Cl8 Li6 Mg1 [Fm-3m] | PET-OMAD-S (machine-learned potential) | E_form: -1.89 eV/atom
C2 Ge2 Si3 Sn1 [Pmm2] | MACE-MPA-0 (machine-learned potential) (remark: doubtful: it relaxed to a cell whose proportions differ from the given one's by over 8%) | V/N: 16.7 Å3/atom
baddeleyite-type titanium(IV) oxide [P21/c], under biaxial strain of +2% in the (100) plane | DFT-PBEsol | longest Ti–X distance (X = first-shell neighbor): 2.297 Å | strain perpendicular to the (100) plane: -0.977 %
Fe2O3 (diiron trioxide) [R-3c], under biaxial strain of -4.5% in the (0001) plane | PBE+U | density of states N(E) averaged over approximately EF ± 0.2 eV: 0.617 states/eV per atom | near-EF spin polarization: -21.21 % | largest atomic spin magnetic moment: 2.566 μB [experiment: unstrained Fe2O3 (α, corundum, R-3c): ordered moment 5 μB (for Fe, approximate, neutron diffraction)]
LiB [P63/mmc], +2.25% shear strain between [0001] and [1-100] | DFT-PBE | density of states N(E) averaged over approximately EF ± 0.2 eV: 0.141 states/eV per atom | E_strain: 0.129 meV per atom | shear stress component: 0.159 GPa
Ga1 O6 Sc3 [R3], at 12 GPa | DFT (LDA) | lattice parameter a: 5.124 Å | lattice parameter c: 13.45 Å | D_calc: 4.896 g cm⁻³ | average distance from each atom to its closest neighbor: 1.956 Å | shortest bond length from O to its first coordination sphere: 1.908 Å | longest O–X distance (X = first-shell neighbor): 2.141 Å
CrTaC2 [R-3m] | rSCAN | V/N: 10.2 Å3/atom
Co4 Ir1 [I4/mmm] | MACE-MPA-0 (machine-learned potential) | bulk modulus K: 224 GPa
ordered Ge0.5Si0.5O2 [Cmmm] | optB88-vdW | V/N: 8.9 Å3/atom
Ag2 Al1 Li1 [Fm-3m] | DFT-PBEsol | V/N: 15.2 Å3/atom [experiment: volume 15.74 Å³/atom (diffraction)]
Mo1 S2 Se2 Ta1 [P3m1] | optB88-vdW | density of states N(E) averaged over approximately EF ± 0.4 eV: 0.355 states/eV per atom
Pt4GeSi3 [P21/m] | TPSS | V/N: 15.4 Å3/atom